Computed values

Ta2GeTe in Imm2, (010) surface, 7.2 Å film / DFT (LDA) / work function: 4.57 eV
WMo$_{3}$Pt$_{2}$Ag$_{2}$ in Pm, #6 / PW91 / near-Fermi-level density of states (DOS, window half-width ≈ 0.4 eV): 0.816 states/eV per atom
MnFeNi2 in Pmmm / PET-OMat-S (machine-learned potential) / VRH shear modulus G: 60.11 GPa / Hill Young's modulus E$_{H}$: 156.1 GPa
hafnium digermanide, thin (001)-oriented layer, approximately 9 Å thick, with Nb on the outermost Hf sites / DFT-PBE / work function: 4.23 eV
Mo$_{3}$WS$_{8}$, 2D sheet / DFT (LDA) (remark: doubtful: the cell and its end members may not have kept one structure) / mixing enthalpy ΔH$_{mix}$ with respect to MoS$_{2}$ and WS$_{2}$ in the same 2D structure: -1.432 meV atom⁻¹
As$_{3}$SbSe$_{3}$Te$_{3}$ in P1, #1, Hf substitutional on As (HfAs) (next to 3 Se and 3 Te), sublattice concentration 1/9 / DFT-PBEsol (remark: doubtful) / substitutional energy: -2.42 eV
Na2BrCl in P4/mmm, (110) surface, 14.4 Å film / r²SCAN+D3(BJ) / ionization energy: 6.86 eV
Ba4Mg2In2SiGe3 in Fmm2 / revPBE+D3(BJ) / near-Fermi-level density of states (DOS, window half-width ≈ 0.4 eV): 0.466 states/eV per atom
MnNi$_{2}$Ge$_{2}$ in Cmcm, #63, (001)-oriented surface, 14.4 Å slab / DFT-r2SCAN (remark: doubtful: it includes the strain energy of another functional's geometry) / surface energy per unit area: 0.69 J/m²
CdCoF$_{4}$ in Cmmm, #65, (010)-oriented surface, 3.5 Å slab / RPBE / largest local spin magnetic moment μ$_{spin}$: 2.737 Bohr magnetons
TaNb$_{3}$P$_{4}$ in Pmm2, #25 / DFT-PBEsol / average volume per atom: 15.5 Å³/atom
4H-tin(IV) sulfide, 2D sheet, 1-layer slab / HSE06@PBE / ionization energy: 7.31 eV; vs observed: SnS2 (P-3m1): ionisation energy 6.44 eV (single crystal, 300 K, slight surface contamination, possible band bending, XPS)
Co$_{2}$Ni$_{2}$AsP$_{3}$ in Pmm2, #25 / PET-OMat-S (machine-learned potential) / average volume per atom: 12.7 Å³/atom
SnGe$_{2}$ in P-3m1, #164 / AM05 / near-Fermi-level density of states (DOS, window half-width ≈ 0.2 eV): 0.149 states/eV per atom
SnPtS4 in Imma, neutral S-on-Pt antisite, 24-atom cell / DFT-PBEsol / average displacement of first-nearest-neighbor atoms away from the defect site: 0.059 Å / maximum atomic displacement in the host lattice: 0.084 Å
L10-ordered MnGa, (101)-oriented surface, 6.5 Å slab / DFT-PBE / ⟨d$_{NN}$⟩: 2.631 Å / distance between the top and bottom atomic planes of the slab: 4.744 Å / shortest interatomic contact: 2.614 Å
TaCo2 in R-3m, neutral Co vacancy (site 2 of 2), under +1% of biaxial strain in the (111) plane, 24-atom cell / DFT-PBEsol / average displacement of first-nearest-neighbor atoms away from the defect site: -0.069 Å / maximum atomic displacement in the host lattice: 0.074 Å
Ge2Si5 in Imm2, neutral Cu interstitial, 28-atom cell, Si-rich / DFT (LDA) (remark: doubtful: it includes the strain energy of another functional's geometry) / defect formation energy: 1.16 eV
Ga$_{2}$CO in P3m1, #156, (11-20)-oriented surface, 8.3 Å slab / WC (remark: doubtful) / near-Fermi-level density of states (DOS, window half-width ≈ 0.2 eV): 0.091 states/eV per atom
WMo$_{2}$AlN$_{4}$ in Cm, #8 / DFT-r2SCAN / near-Fermi-level density of states (DOS, window half-width ≈ 0.2 eV): 0.347 states/eV per atom
Hf$_{3}$Zr$_{2}$S$_{3}$Se$_{7}$ in P3m1, #156, neutral Zr vacancy (VZr) (site 1 of 2), 45-atom cell, chemical potentials of the pure elements / DFT-r2SCAN (remark: doubtful: it includes the strain energy of another functional's geometry) / defect formation energy: 8.20 eV
GaAlB$_{2}$N$_{4}$ in P3m1, #156, Cd substitutional on Ga (CdGa), sublattice concentration 1/4 / DFT-PBEsol / computed HOMO-LUMO gap: 0.000 eV
α-copper indium diselenide / CHGNet 0.3.0 (machine-learned potential) / average volume per atom: 25.3 Å³/atom; vs observed: volume 24.29 Å³/atom (diffraction)
YAl$_{3}$N$_{4}$ in I4/mmm, #139 / DFT (LDA) / mass density: 4.687 g/cm³ / ⟨d$_{NN}$⟩: 2.012 Å / lattice parameter a: 4.409 Å / c: 8.235 Å / mean interatomic distance between aluminum and its 6 nearest neighbouring atoms: 2.140 Å